SrCuCrS3 (space group P21/m, monoclinic) (spins parallel) was studied in LDA, where its volume equals 17.5 Å³ per atom.
Within r²SCAN, HfTa2C (space group Cmmm) (Cmmm order with 67% unlike pairs) is found to have a volume of 16.0 Å³ per atom.
Mg4CoSTe4 (space group I-4, tetragonal) was studied in PBEsol, where its volume equals 29.3 Å³ per atom.
Within PET-MAD-S 1.6 (machine-learned potential), Tl3Ga5C6 (space group Pm, monoclinic) is found to have a volume of 15.5 Å³ per atom.
Within r²SCAN, YGaSnSi (space group P4/mmm, tetragonal) (+1% biaxial strain in the (110) plane) is found to have a volume of 21.4 Å³ per atom.
Within HSE06, delta-WN (space group P-6m2, hexagonal) (+3% uniaxial strain along [0001]) is found to have a volume of 10.2 Å³ per atom. As measured, unstrained WN (P-6m2) has a volume of 10.23 Å³/atom (diffraction).
In3BP4 (space group R3m, rhombohedral) was studied in r²SCAN, where its volume equals 22.3 Å³ per atom.
Within rVV10, C14H24Si2 (space group C2/m, monoclinic) (at 1.5 GPa) is found to have a volume of 8.7 Å³ per atom. Experimentally, C14H24Si2 (C2/m) at ambient pressure has a volume of 10.27 Å³/atom (173 K, diffraction).
Within PBEsol, VC (space group Cmcm) is found to have a volume of 8.2 Å³ per atom. As measured, VC (Fm-3m) has a volume of 9.14 Å³/atom (diffraction).
Pb2Zr3O8 (space group C2/m, monoclinic) (+0.5% biaxial strain in the (010) plane) was studied in HSE06, where its volume equals 16.4 Å³ per atom.
CoNiGe2 (space group P21/m, monoclinic) was studied in PBEsol, where its volume equals 12.5 Å³ per atom.
Within MACE-MPA-0 (machine-learned potential), K2H4CoS2O10 (space group P-1, triclinic) is found to have a volume of 12.4 Å³ per atom.
L12 TiAl3 (space group Pm-3m, cubic) was studied in EAM (force field), where its volume equals 16.6 Å³ per atom.
Within PET-OMat-S (machine-learned potential), Zr2TiWSi4 (space group Pm, monoclinic) (+0.75% biaxial strain in the (001) plane) is found to have a volume of 16.2 Å³ per atom.
Within HSE06, Ag2SnSe2Te (space group Cmc21, orthorhombic) is found to have a volume of 30.0 Å³ per atom.
Within PBEsol, MgLa2GeO6 (space group R-3, rhombohedral) is found to have a volume of 11.6 Å³ per atom.
Within r2SCAN+rVV10, MnI3 (space group P63/mcm, hexagonal) is found to have a volume of 34.7 Å³ per atom.
LaSm3N4 (space group Pm-3m, cubic) was studied in PBEsol, where its volume equals 16.1 Å³ per atom.
Within HSEsol+SOC, TaCr3Al2C2 (space group P3m1, trigonal) is found to have a volume of 11.4 Å³ per atom.
Within PBEsol, Pb2Cd2S3Se (space group Pmm2, orthorhombic) is found to have a volume of 30.4 Å³ per atom.
Within MACE-MPA-0 (machine-learned potential), LaGdBiO2 (space group P4/mmm, tetragonal) is found to have a volume of 22.5 Å³ per atom.
Mo was studied in EAM (force field), where its volume equals 15.6 Å³ per atom. Measurements on it find a volume of 15.59 Å³/atom (diffraction).
Within PBEsol, MgCdZn2O4 (space group R3m, rhombohedral) (+3% biaxial strain in the (11-20) plane) is found to have a volume of 13.3 Å³ per atom.
Within r²SCAN, LiAlZr2O6 (space group Pmm2) is found to have a volume of 12.8 Å³ per atom.